Calculated properties

## ulexite (NaCaB5O6(OH)6·5H2O)
r²SCAN results
calculated band-gap energy: 5.83 eV

## cubic GaV4S8
vdW-DF-cx results
cell parameter a: 9.543 Å
experiment: a = 9.661 Å (diffraction)

## LiZnP (#216)
SCAN results
calculated band-gap energy: 1.57 eV
experiment: band gap = 2.04 eV (optical measurement at room temperature)

## AuTeI (P21/c), on the r2SCAN+rVV10 structure
evGW0 results
calculated band-gap energy: 1.62 eV
experiment: optical gap = 0.9 eV (approximate value, spectral reflectance)

## 211 MAX phase Nb2AlC
MS2 results
C33: 310 GPa
C44: 150 GPa
C66: 116 GPa

## zircon (ZrSiO4)
r²SCAN0 results
cell parameter a: 6.587 Å
c-axis length: 5.954 Å
experiment: a = 6.6, c = 5.98 Å (zircon, single crystal, high (undamaged) zircon)

## FeSO4 (Pnma)
MS2 results
cell parameter a: 8.715 Å
unit cell dimension b: 6.808 Å
c-axis length: 4.799 Å
experiment: a = 8.704, b = 6.801, c = 4.787 Å (293 K, diffraction, on the paper's own axes)

## tetragonal BiOCl
B3LYP results
remark: it relaxed far from the starting structure
calculated band-gap energy: 4.09 eV
experiment: band gap = 3.44 eV

## NdVO4 (#141), on the r2SCAN structure
an optimally tuned hybrid results
remark: 4f levels left out
calculated min. direct gap: 5.20 eV
experiment: band gap = 3.72 eV (optical absorption)

## calcite CaCO3 (#167)
GGA-PBEsol results
ΔH_f: -2.35 eV per atom
experiment: formation enthalpy = -1207 kJ/mol (trigonal)

## rhombohedral Bi2Te3 (R-3m), on the r2SCAN+rVV10 structure
G0W0@PBE results
calculated min. direct gap: 0.79 eV
experiment: smallest direct gap = 0.18 eV

## ilmenite NiTiO3
vdW-DF2 results
ΔH_f: -2.41 eV per atom
experiment: formation enthalpy = -1202 kJ/mol (298 K, Kubaschewski's thermochemical tables)